Simulation summary

B-Ta<sub>2</sub>O<sub>5</sub> [C2/c, No. 15], biaxially strained by +1% in the (100) plane / HSE06 hybrid DFT / calculated band gap 4.68 eV [measured: unstrained Ta2O5 (phase not stated): band gap 3.85 eV (crystalline)]
Bi<sub>4</sub>S<sub>3</sub>Te<sub>3</sub> [Cm, No. 8], biaxially strained by +3% in the (0001) plane / DFT-LDA / calculated band gap 0.26 eV [measured: unstrained Bi2Te1.5S1.5 (alloy, R-3m): band gap 0.2 eV (ARPES at 10-80 K)]